{"compound": "Ti₃CaN₄", "space_group": "R3̄m", "method": "GGA-PBEsol", "magnetization M [μB/atom]": 0.00}
{"compound": "c-BN", "measured": "volume 5.91 Å³/atom (diffraction)", "method": "r²SCAN", "cell volume per atom [Å3/atom]": 5.9}
{"compound": "WMgCaBaN₄", "space_group": "P2₁/c", "system": "temperature: 300", "method": "GGA-PBEsol", "κL along the c axis at 300 K from the phonon BTE with PBEsol [W m⁻¹ K⁻¹]": 3.23}
{"compound": "GaCuGeSiAs₄", "space_group": "I4̄", "system": "wavelength: 193", "method": "HSE06 with independent particles, at long wavelengths", "static refractive index (HSE06, independent-particle approximation)": 3.44, "static birefringence Δn (HSE06, IPA)": 0.010}